Calculated properties

| Crystal | Space group | System | Theory | Calculated band gap [eV] | experimental value |
|---|---|---|---|---|---|
| Mg2Cd4Se5Te | Cm | - | DFT-HSE06 | 1.82 | - |
| LaIrPdGa<sub>2</sub> | P4/nmm, tetragonal | - | DFT-HSE06 | 0.00 | - |
| FeCoSi(010) surface | Pnma, orthorhombic | film 5.6 angstroms in thickness | PBEsol+DMFT | 0.00 | - |
| CeSi<sub>2</sub>(110) surface | I4<sub>1</sub>/amd, tetragonal | film 10.0 angstroms in thickness | DFT-HSE06 | 0.00 | bulk CeSi2 (I41/amd): band gap = 0 eV (a metal, no gap) |
| Ga7Al3 | C2/m | (100) surface, 14.8 Å film | HSE12s | 0.00 | - |
| Y4CTe2 | C2/m | (001) surface, 14.6 Å film | DFT-PBEsol | 0.00 | - |
| La<sub>2</sub>Ni<sub>4</sub>P<sub>3</sub>(100) surface | I-4m2, tetragonal | film 5.9 angstroms in thickness | DFT-r2SCAN | 0.00 | - |
| Tl2RuCl2Br4 | C2/m | - | DFT-HSE06 | 1.07 | - |